Simulation summary

formula & symmetry & case & functional & result & experimental value \\
\hline
tetragonal Ba2SnTiO6 & P4/mmm, No. 123 & uniaxial strain ∥ [100]: +1%, transverse dimensions constant & PBE & calculated band gap 1.20 eV & - \\
orthorhombic PtSn4 & Ccce, No. 68 & ε_biax = +1.5% in the (001) plane & MACE-MPA-0 (machine-learned potential) & volume 24.9 Å³/atom & unstrained PtSn4 (Ccce): volume = 23.39 Å³/atom (diffraction) \\
tetragonal Pb3ZrTi2O9 & P4mm, No. 99 & ε_biax = -1.2% in the (100) plane & LDA & calculated band gap 1.78 eV & - \\
orthorhombic selenium & Pmma, No. 51 & - & PBEsol & volume 22.1 Å³/atom & Se (P21/c): volume = 30.28 Å³/atom (diffraction) \\
orthorhombic PdPtSn8 & C222, No. 21 & uniaxial [100] strain of +1.5% & r2SCAN & volume 24.2 Å³/atom & - \\
CdS & P63mc & - & WC & calculated band gap 1.00 eV & CdS (zincblende, F-43m): band gap = 2.53 eV \\
monoclinic SnPtS4 & P2/m, No. 10 & - & rev-vdW-DF2 & formation energy -0.52 eV/atom & - \\
trigonal ScLuO3 & P3m1, No. 156 & - & PBEsol & density 7.706 g/cm³; mean distance to the nearest neighbour 2.137 Å; lattice constant a 3.453 Å; lattice constant c 5.592 Å; mean distance from the Sc site to its 4 nearest neighbours 2.057 Å & - \\